At the DFT (PBEsol) level, As2BaCaHg (space group Cmc2_1, #36) shows an E_f of -0.95 eV/atom. At the WC level, GeInPd6 (space group Fmmm, #69) (remark: doubtful: it includes the strain energy of another functional's geometry) shows an E_f of -0.30 eV/atom. At the DFT (PBEsol) level, BaZrV2O8 (space group P-3m1) shows a me* of 1.07 m0. At the CHGNet 0.3.0 (machine-learned potential) level, La2O7Zr2 pyrochlore (+1% equibiaxial strain in (001)) shows a strain energy of 1.939 meV per atom and a direction-averaged in-plane stress σip (positive for tension) of 2.160 GPa. At the evGW0@r²SCAN level, Bi6O8Te (space group R-3) shows a calculated bandgap of 2.79 eV. At the MS-PBEl level, GeLu (space group Cmcm, #63) (lattice parameters set to YGe values) shows a calculated bandgap of 0.00 eV. According to WC, CdSc2CSn (space group P4/mmm) has an E_f of -0.41 eV/atom. At the DFT (r2SCAN) level, AuS2Cl (space group C2221) (-0.5% uniaxial strain along [100]) shows a me* of 0.52 m0. According to DFT (r2SCAN), OsBi6O12 (space group R-3) (at 8 GPa) has an average volume per atom of 14.1 Å³/atom. At the DFT (PBEsol) level, Co2Ir12Ni (space group I4/m, #87) shows a N(E) within ~0.4 eV of EF of 1.129 states/eV per atom, a spin polarization near EF of -1.84 % and a largest single-site spin moment (m_max) of 1.155 Bohr magnetons. In the lab, Fe0.5Ni0.5 (alloy, Fm-3m) shows an ordered moment of 2.54 μB (single crystal, for Fe, 300 K, disordered, neutron scattering). At the MS-B86bl level, FeNi (space group Pm-3m, #221) shows a N(E) within ~0.2 eV of EF of 1.178 states/eV per atom, an average vF of 3.333 10⁵ m/s, a spin polarization near EF of -73.98 % and a largest single-site spin moment (m_max) of 2.952 Bohr magnetons. At the PBE0 level, B2BaBe2F2O6Zn (space group P-3, #147) shows a calculated bandgap of 7.86 eV. At the rSCAN level, N2SiZn (space group R-3m, #166) shows a N(E) within ~0.2 eV of EF of 0.167 states/eV per atom and an average vF of 2.348 10⁵ m/s. At the MACE-MPA-0 (machine-learned potential) level, As2In5N3 (space group R3m, #160) shows an E_f of 0.12 eV/atom. At the DFT (PBEsol) level, AgAu2CaIn3Y2 (space group Ima2, #46) shows an E_f of -0.69 eV/atom. According to hybrid DFT (HSE06), ordered Cd0.75Hg0.25S (space group Amm2, #38) (-0.75% equibiaxial strain in (010)) has a maximum first-shell bond length around mercury of 2.617 Å and an ε⊥ (normal to the (010) plane) of 0.899 %. At the PBEsol+DMFT level, Fe3Ir (space group P4/mmm) (+2.4% biaxial strain in the (001) plane) shows a largest paramagnetic-state d-shell local moment at long times of 2.271 Bohr magnetons and a largest equal-time local magnetic moment of any d shell of 2.612 Bohr magnetons. According to EAM (force field), Co6CuAu (space group P2/m) has an average volume per atom of 12.0 Å³/atom. According to DFT (LDA), AlO4W (space group C2/m, #12) (remark: doubtful) has a me* of 3.20 m0. At the DFT (PBEsol) level, Li2PbS2Se2Sn (space group P2, #3) (ordering with P2 symmetry, 44% of pairs unlike) shows an E_f of -0.77 eV/atom. At the DFT (LDA) level, nickeline (NiAs) (space group P63/mmc) (-1.5% biaxial strain in the (10-10) plane) shows a N(E) within ~0.2 eV of EF of 0.571 states/eV per atom, an average vF of 5.316 10⁵ m/s, a strain energy of 3.607 meV per atom and a direction-averaged in-plane stress σip (positive for tension) of -2.937 GPa. At the DFT (r2SCAN) level, Ba3C3N3Rh (space group P6_3/m, #176) (under uniaxial strain of +1.6% in the [11-20] direction, other dimensions fixed) shows a calculated bandgap of 0.55 eV. According to DFT (r2SCAN), CaNi3Si2 (space group P6/mmm, #191) (-2% equibiaxial strain in (10-10)) has a N(E) within ~0.2 eV of EF of 0.573 states/eV per atom, a strain energy of 10.51 meV per atom and a direction-averaged in-plane stress σip (positive for tension) of -6.202 GPa. Measurements on MgMoO4 (C2/m) find a band gap of 4.97 eV (single crystal, optical absorption edge). According to r²SCAN+rVV10, MgMoO4 (space group C2/c, #15) has a calculated direct band gap of 3.117 eV.